{"compound": "Hf2RuAl3 intermetallic", "space_group": "P6_3/mmc", "system": "+2.4% axial strain in the [11-20] direction", "method": "r²SCAN", "volume [Å³ per atom]": 16.9}
{"compound": "Ca2AuO2I", "space_group": "R-3m", "method": "HSE", "onset of strong absorption (10 per μm) [eV]": 4.266, "reflectance at 589 nm [%]": 12.99, "refractive index at 589 nm": 2.127, "extinction coefficient at 589 nm": 0.000, "refractive index at 193 nm": 2.624, "extinction coefficient at 193 nm": 1.139}
{"compound": "Ru2Co4Cu intermetallic", "space_group": "R3m", "method": "MACE-MPA-0 (machine-learned potential)", "formation energy [eV per atom]": 0.17}
{"compound": "lanthanum tin selenide La4SnSe3", "space_group": "I4/mmm", "system": "-0.75% axial strain in the [110] direction", "method": "PET-OMat-S (machine-learned potential)", "volume [Å³ per atom]": 30.3}
{"compound": "VSn2S4Se2", "space_group": "C2/m", "system": "on the lattice of TaSn2S4Se2", "method": "PBEsol+DMFT", "theoretical band gap [eV]": 0.00}
{"compound": "barium strontium yttrium oxide BaSrY2O5", "space_group": "P-1", "system": "0% unlike-species pairs, P-1 ordering", "method": "HSE", "formation energy [eV per atom]": -3.27}
{"compound": "Mg3Zn3S4Se2", "space_group": "P3m1", "method": "HSE", "lattice constant a [Å]": 3.985, "lattice constant c [Å]": 19.54, "density [g/cm³]": 3.432, "mean distance to the nearest neighbour [Å]": 2.405, "shortest distance from S to its first shell of neighbours [Å]": 2.346, "longest distance from S to its first shell of neighbours [Å]": 2.458}
{"compound": "In2B2NAs3", "space_group": "Amm2", "system": "under an applied pressure of 3 GPa", "method": "r²SCAN", "volume [Å³ per atom]": 17.1}
{"compound": "Ag4C4N4Te3S", "space_group": "Pm", "system": "+1.5% (001) biaxial strain", "method": "GW (G0W0 from HSE06)", "theoretical band gap [eV]": 3.27}
{"compound": "TiAg4Cu5 intermetallic", "space_group": "P3m1", "method": "PET-OMat-S (machine-learned potential)", "lowest optical phonon at the zone centre (negative if imaginary) [cm⁻¹]": 23.20}
{"compound": "Sc2AsSb", "space_group": "R-3m", "system": "-0.75% biaxial strain in the (10-10) plane", "method": "mBEEF", "volume [Å³ per atom]": 22.6}
{"compound": "N", "space_group": "C2/c", "method": "r2SCAN+D3(BJ)", "volume [Å³ per atom]": 19.6}
{"compound": "indium gallium aluminum arsenide In4Ga2AlAs7", "space_group": "C2", "system": "+1.6% biaxial strain parallel to (001), zero out-of-plane strain", "method": "HSE", "theoretical band gap [eV]": 0.66}
{"compound": "Ba8Cu3Au3Zn2 intermetallic", "space_group": "P1", "method": "HSEsol", "density of states within about 0.4 eV of the Fermi level [states/eV per atom]": 0.627}
{"compound": "Pt3SiGe4", "space_group": "Pm", "method": "OFR2", "density of states within about 0.2 eV of the Fermi level [states/eV per atom]": 0.314}
{"compound": "Hf2NbSe2Te4", "space_group": "P3m1", "system": "+4.5% biaxial strain parallel to (0001), zero out-of-plane strain", "method": "TASK", "density of states within about 0.2 eV of the Fermi level [states/eV per atom]": 0.294}
{"compound": "HfTiN2O", "space_group": "I4mm", "method": "MS-B86bl", "theoretical smallest direct gap [eV]": 1.648}
{"compound": "indium oxide In2O3", "space_group": "Cmc2_1", "system": "-3% (001) biaxial strain", "observed": "unstrained In2O3 (cubic bixbyite, Ia-3): band gap = 2.7 eV (single crystal, photoemission)", "method": "GW (G0W0 from HSE06)", "theoretical smallest direct gap [eV]": 3.525}
{"compound": "lanthanum rhodium silicide LaRhSi2", "space_group": "Cmcm", "system": "+2% axial strain in the [010] direction", "method": "r²SCAN", "lattice constant a [Å]": 4.318, "lattice constant b [Å]": 17.30, "lattice constant c [Å]": 4.163, "density [g/cm³]": 6.364, "mean distance to the nearest neighbour [Å]": 2.614, "shortest distance from Si to its first shell of neighbours [Å]": 2.413}
{"compound": "uranium tungsten boride UWB4", "space_group": "Cmmm", "system": "+2% (001) biaxial strain", "method": "BLYP", "remark": "doubtful", "largest spin moment on one atom [μB]": 0.845}
{"compound": "MgNi2Al intermetallic", "space_group": "P4/mmm", "method": "mBEEF", "formation energy [eV per atom]": -0.52}
{"compound": "Hg2Be3Se3Te2", "space_group": "Cm", "system": "+2% axial strain in the [010] direction", "method": "GGA-PBEsol", "electron effective mass [electron masses]": 0.12}
{"compound": "La7YO12", "space_group": "Pm", "method": "B3PW91", "theoretical band gap [eV]": 4.11}
{"compound": "Ag3SO4F", "space_group": "P-43m", "method": "SevenNet-0 (machine-learned potential)", "volume [Å³ per atom]": 14.7}